MgBi$_{2}$ZrO$_{6}$ (R$\bar{3}$) was studied in MACE-MPA-0 (machine-learned potential), where its elastic stiffness coefficient c$_{44}$ equals 48.75 GPa, its ν$_{VRH}$ equals 0.259, its longitudinal wave speed c$_{L}$ in a polycrystal equals 4.655 km s⁻¹, its isotropic aggregate V$_{S}$ equals 2.653 km s⁻¹ and its θ$_{D}$^el equals 361.9 K. AgSc$_{4}$AlSe$_{8}$ (P$\bar{4}$2m) was studied in SevenNet-l3i5 (machine-learned potential), where its elastic stiffness coefficient c$_{44}$ equals 4.87 GPa, its ν$_{VRH}$ equals 0.271, its longitudinal wave speed c$_{L}$ in a polycrystal equals 2.408 km s⁻¹, its isotropic aggregate V$_{S}$ equals 1.350 km s⁻¹ and its θ$_{D}$^el equals 142.9 K. Within PET-OMat-S (machine-learned potential), LiSrAs (P6$_{3}$/mmc) is found to have an elastic stiffness coefficient c$_{44}$ of 33.11 GPa, a ν$_{VRH}$ of 0.181, a longitudinal wave speed c$_{L}$ in a polycrystal of 4.580 km s⁻¹, an isotropic aggregate V$_{S}$ of 2.858 km s⁻¹ and a θ$_{D}$^el of 324.9 K. ReVS3Te (P3m1) was studied in HSE06+D3(BJ), where its elastic stiffness coefficient c$_{44}$ equals 35.37 GPa and its ν$_{VRH}$ equals 0.206. CaPd$_{2}$Sn (R$\bar{3}$m) was studied in PET-OMat-S (machine-learned potential), where its elastic stiffness coefficient c$_{44}$ equals 20.56 GPa, its ν$_{VRH}$ equals 0.270, its longitudinal wave speed c$_{L}$ in a polycrystal equals 3.678 km s⁻¹, its isotropic aggregate V$_{S}$ equals 2.066 km s⁻¹ and its θ$_{D}$^el equals 246.0 K. CsLiPtF6 (P312) was studied in SevenNet-0 (machine-learned potential), where its elastic stiffness coefficient c$_{44}$ equals 12.06 GPa, its ν$_{VRH}$ equals 0.318, its longitudinal wave speed c$_{L}$ in a polycrystal equals 2.953 km s⁻¹, its isotropic aggregate V$_{S}$ equals 1.526 km s⁻¹ and its θ$_{D}$^el equals 192.6 K. Within PET-OMAD-S (machine-learned potential), V$_{3}$Mo$_{2}$ (I4/mmm) is found to have an elastic stiffness coefficient c$_{44}$ of 22.21 GPa, a ν$_{VRH}$ of 0.409, a longitudinal wave speed c$_{L}$ in a polycrystal of 5.535 km s⁻¹, an isotropic aggregate V$_{S}$ of 2.174 km s⁻¹ and a θ$_{D}$^el of 305.8 K. KCdSb (P63/mmc) was studied in PET-OMAD-S+D3(BJ) (machine-learned potential), where its elastic stiffness coefficient c$_{44}$ equals 13.51 GPa, its ν$_{VRH}$ equals 0.225, its longitudinal wave speed c$_{L}$ in a polycrystal equals 3.045 km s⁻¹, its isotropic aggregate V$_{S}$ equals 1.815 km s⁻¹ and its θ$_{D}$^el equals 189.8 K. Measurements on KCdSb (tetragonal, P4/nmm) find a longitudinal speed of sound of 2.688 km/s (ceramic, 300 K, ultrasonic echometer) and a transverse speed of sound of 1.565 km/s (ceramic, 300 K, ultrasonic echometer). In3As2 (R-3m) was studied in PET-OMat-S (machine-learned potential), where its elastic stiffness coefficient c$_{44}$ equals 5.24 GPa, its ν$_{VRH}$ equals 0.399, its longitudinal wave speed c$_{L}$ in a polycrystal equals 2.938 km s⁻¹, its isotropic aggregate V$_{S}$ equals 1.206 km s⁻¹ and its θ$_{D}$^el equals 138.2 K. Ga$_{6}$NP$_{4}$As (P3m1) was studied in PET-OMAD-S (machine-learned potential), where its elastic stiffness coefficient c$_{44}$ equals 38.77 GPa, its ν$_{VRH}$ equals 0.283, its theoretical Vickers hardness (H$_{v}$, empirical model) equals 6.346 GPa, its longitudinal wave speed c$_{L}$ in a polycrystal equals 5.491 km s⁻¹, its isotropic aggregate V$_{S}$ equals 3.023 km s⁻¹ and its θ$_{D}$^el equals 376.0 K. Within PBEsol, In2GaPAs2 (I-4m2) is found to have an elastic stiffness coefficient c$_{44}$ of 42.51 GPa, a ν$_{VRH}$ of 0.279, a theoretical Vickers hardness (H$_{v}$, empirical model) of 4.899 GPa, a longitudinal wave speed c$_{L}$ in a polycrystal of 4.495 km s⁻¹, an isotropic aggregate V$_{S}$ of 2.488 km s⁻¹ and a θ$_{D}$^el of 280.9 K. Ta3RuN4 (P-3m1) was studied in PET-MAD-S 1.6 (machine-learned potential), where its elastic stiffness coefficient c$_{44}$ equals 219.9 GPa, its ν$_{VRH}$ equals 0.250, its longitudinal wave speed c$_{L}$ in a polycrystal equals 6.231 km s⁻¹, its isotropic aggregate V$_{S}$ equals 3.596 km s⁻¹ and its θ$_{D}$^el equals 543.0 K. KAlGeO$_{4}$ (I$\bar{4}$) was studied in SevenNet-0+D3(BJ) (machine-learned potential), where its elastic stiffness coefficient c$_{44}$ equals 12.03 GPa, its ν$_{VRH}$ equals 0.336, its longitudinal wave speed c$_{L}$ in a polycrystal equals 5.060 km s⁻¹, its isotropic aggregate V$_{S}$ equals 2.516 km s⁻¹ and its θ$_{D}$^el equals 332.6 K. Within PET-MAD-S 1.6+D3(BJ) (machine-learned potential), ordered GaTe0.25Se0.25S0.5 (R3m) is found to have an elastic stiffness coefficient c$_{44}$ of 10.71 GPa and a ν$_{VRH}$ of 0.245. Within SevenNet-l3i5+D3(BJ) (machine-learned potential), SrZnC$_{2}$O$_{6}$ (R$\bar{3}$) is found to have an elastic stiffness coefficient c$_{44}$ of 29.33 GPa, a ν$_{VRH}$ of 0.347, a longitudinal wave speed c$_{L}$ in a polycrystal of 5.733 km s⁻¹, an isotropic aggregate V$_{S}$ of 2.773 km s⁻¹ and a θ$_{D}$^el of 407.9 K. Within PET-OMAD-S (machine-learned potential), TaWTi2C4 (R3m) is found to have an elastic stiffness coefficient c$_{44}$ of 196.5 GPa, a ν$_{VRH}$ of 0.256, a longitudinal wave speed c$_{L}$ in a polycrystal of 6.925 km s⁻¹, an isotropic aggregate V$_{S}$ of 3.966 km s⁻¹ and a θ$_{D}$^el of 604.2 K. V3WAl2C2 (P3m1) was studied in PET-OMat-S (machine-learned potential), where its elastic stiffness coefficient c$_{44}$ equals 132.2 GPa, its ν$_{VRH}$ equals 0.216, its longitudinal wave speed c$_{L}$ in a polycrystal equals 6.948 km s⁻¹, its isotropic aggregate V$_{S}$ equals 4.179 km s⁻¹ and its θ$_{D}$^el equals 594.4 K. LaRu2SiAs (I4mm) was studied in PET-MAD-S 1.6 (machine-learned potential), where its elastic stiffness coefficient c$_{44}$ equals 59.59 GPa, its ν$_{VRH}$ equals 0.273, its longitudinal wave speed c$_{L}$ in a polycrystal equals 4.673 km s⁻¹, its isotropic aggregate V$_{S}$ equals 2.613 km s⁻¹ and its θ$_{D}$^el equals 329.3 K. Within PET-OMAD-S (machine-learned potential), Li$_{2}$Be$_{2}$PSb (P4mm) is found to have an elastic stiffness coefficient c$_{44}$ of 32.94 GPa, a ν$_{VRH}$ of 0.278, a longitudinal wave speed c$_{L}$ in a polycrystal of 5.143 km s⁻¹, an isotropic aggregate V$_{S}$ of 2.851 km s⁻¹ and a θ$_{D}$^el of 382.5 K. Within PET-OMat-S (machine-learned potential), TiV2Mn3 (P4/mmm) is found to have an elastic stiffness coefficient c$_{44}$ of 68.25 GPa, a ν$_{VRH}$ of 0.301, a longitudinal wave speed c$_{L}$ in a polycrystal of 6.739 km s⁻¹, an isotropic aggregate V$_{S}$ of 3.595 km s⁻¹ and a θ$_{D}$^el of 517.9 K. BaLaPd2Sb2 (P-3m1) was studied in PET-MAD-S 1.6 (machine-learned potential), where its elastic stiffness coefficient c$_{44}$ equals 27.62 GPa, its ν$_{VRH}$ equals 0.304, its longitudinal wave speed c$_{L}$ in a polycrystal equals 3.731 km s⁻¹, its isotropic aggregate V$_{S}$ equals 1.979 km s⁻¹ and its θ$_{D}$^el equals 218.1 K. Within PET-MAD-S 1.6 (machine-learned potential), Y6Mg2AlIn3 (I4mm) is found to have an elastic stiffness coefficient c$_{44}$ of 45.71 GPa, a ν$_{VRH}$ of 0.300, a longitudinal wave speed c$_{L}$ in a polycrystal of 4.145 km s⁻¹, an isotropic aggregate V$_{S}$ of 2.215 km s⁻¹ and a θ$_{D}$^el of 247.5 K. Within MACE-MPA-0 (machine-learned potential), Mg2ZrPt3 (P4/mmm) is found to have an elastic stiffness coefficient c$_{44}$ of 73.42 GPa, a ν$_{VRH}$ of 0.381, a longitudinal wave speed c$_{L}$ in a polycrystal of 3.546 km s⁻¹, an isotropic aggregate V$_{S}$ of 1.554 km s⁻¹ and a θ$_{D}$^el of 203.5 K. Within PET-MAD-S 1.6 (machine-learned potential), RbBrF (I4/mmm) is found to have an elastic stiffness coefficient c$_{44}$ of 4.79 GPa, a ν$_{VRH}$ of 0.319, a longitudinal wave speed c$_{L}$ in a polycrystal of 3.050 km s⁻¹, an isotropic aggregate V$_{S}$ of 1.573 km s⁻¹ and a θ$_{D}$^el of 175.4 K. Within SevenNet-0 (machine-learned potential), Sc$_{2}$Rh$_{4}$Cu$_{2}$B (I4/mmm) is found to have an elastic stiffness coefficient c$_{44}$ of 25.81 GPa, a ν$_{VRH}$ of 0.406, a longitudinal wave speed c$_{L}$ in a polycrystal of 4.857 km s⁻¹, an isotropic aggregate V$_{S}$ of 1.930 km s⁻¹ and a θ$_{D}$^el of 269.2 K. Within EAM (force field), TiPt$_{2}$Cu (I4/mmm) is found to have an elastic stiffness coefficient c$_{44}$ of 86.45 GPa, a ν$_{VRH}$ of 0.370, a longitudinal wave speed c$_{L}$ in a polycrystal of 4.445 km s⁻¹, an isotropic aggregate V$_{S}$ of 2.016 km s⁻¹ and a θ$_{D}$^el of 278.2 K. Within SG4, Na2KPS4 (I-42m) is found to have an elastic stiffness coefficient c$_{44}$ of 9.33 GPa. Within EAM (force field), TiCuAl2 (P4/mmm) (remark: doubtful: it relaxed to a cell whose proportions differ from the given one's by over 8%) is found to have an elastic stiffness coefficient c$_{44}$ of 47.18 GPa, a ν$_{VRH}$ of 0.303, a longitudinal wave speed c$_{L}$ in a polycrystal of 5.382 km s⁻¹, an isotropic aggregate V$_{S}$ of 2.863 km s⁻¹ and a θ$_{D}$^el of 379.4 K. Within SevenNet-0 (machine-learned potential), TiVC (R$\bar{3}$m) is found to have an elastic stiffness coefficient c$_{44}$ of 44.82 GPa, a ν$_{VRH}$ of 0.330, a longitudinal wave speed c$_{L}$ in a polycrystal of 6.824 km s⁻¹, an isotropic aggregate V$_{S}$ of 3.440 km s⁻¹ and a θ$_{D}$^el of 499.3 K. Be$_{2}$Zn$_{3}$S$_{4}$Te (R3m) was studied in PET-OMAD-S (machine-learned potential), where its elastic stiffness coefficient c$_{44}$ equals 32.85 GPa, its ν$_{VRH}$ equals 0.286, its longitudinal wave speed c$_{L}$ in a polycrystal equals 5.461 km s⁻¹, its isotropic aggregate V$_{S}$ equals 2.990 km s⁻¹ and its θ$_{D}$^el equals 373.5 K. γ′-TiNi$_{3}$ was studied in optB88-vdW, where its elastic stiffness coefficient c$_{44}$ equals 106.3 GPa, its ν$_{VRH}$ equals 0.300, its longitudinal wave speed c$_{L}$ in a polycrystal equals 6.276 km s⁻¹, its isotropic aggregate V$_{S}$ equals 3.354 km s⁻¹ and its θ$_{D}$^el equals 491.8 K. LiCdSeCl (R3m) was studied in PET-OMAD-S (machine-learned potential), where its elastic stiffness coefficient c$_{44}$ equals 5.28 GPa, its ν$_{VRH}$ equals 0.379, its longitudinal wave speed c$_{L}$ in a polycrystal equals 3.242 km s⁻¹, its isotropic aggregate V$_{S}$ equals 1.429 km s⁻¹ and its θ$_{D}$^el equals 163.4 K.